DFT results

With r²SCAN, we obtain for monoclinic sodium zirconium telluride Na2ZrTe3 (#12) a modulus of rigidity (G) of 18 GPa and a tensile modulus of 45 GPa.
Calculations on hexagonal Sr-Mg-In compound SrMg6In4 (#187) with GGA-PBEsol yield an average surface energy of the equilibrium crystal shape of 0.667 J m⁻², an area fraction of the dominant facet family in the Wulff shape of 48 %, a flatness of the equilibrium crystal shape of 1, a degree of elongation of the equilibrium particle shape of 1.15, a degree of sphericity of the equilibrium crystal habit of 0.96 and an E_f of a 5 nm nanoparticle of -0.061 eV atom⁻¹.
Calculations on orthorhombic strontium niobium oxide SrNb8O14 (#55) with GGA-PBEsol yield an average volume per atom of 12.1 Å³/atom. When it is measured, the volume is 12.34 Å³/atom (diffraction).
With HSEsol, we obtain for tetragonal rubidium calcium cadmium iodide Rb24CaCd7I40 (#119) a net magnetic moment μ of 0.00 Bohr magnetons per atom.
With r²SCAN, we obtain for the (10-13) surface plane of hexagonal Ca-La-Al compound CaLaAl (#194) a surface formation energy of 0.93 J m⁻².
With r2SCAN+U, we obtain for a neutral missing O atom in monoclinic Ni17O32As6 (#10) (O-rich) a formation energy of 2.85 eV.
Calculations on rhombohedral potassium praseodymium oxide KPrO2 (#166) with r²SCAN yield a modulus of rigidity (G) of 44 GPa and a tensile modulus of 110 GPa.
With HSE06, we obtain for Ag16Al7SbB8O32 (I-4) a ΔE_f of -1.65 eV atom⁻¹.
With r²SCAN, we obtain for the (112) surface plane of tetragonal scandium nickel phosphide Sc2Ni3P4 (#115) (no spin) an E_vac − E_F of 4.34 eV.
Calculations on trigonal AlCdSbS (#156) with r²SCAN yield a calculated band gap E_g of 0.63 eV.
With HSEsol, we obtain for YInTe2 (R-3m) a calculated min. direct gap of 1.18 eV, a crystal density of 5.83 g/cm^3 and an energy relative to the most stable decomposition products of 23 meV/atom.
With r²SCAN, we obtain for trigonal MgGeTeO6 (#149) a calculated band gap E_g of 3.51 eV.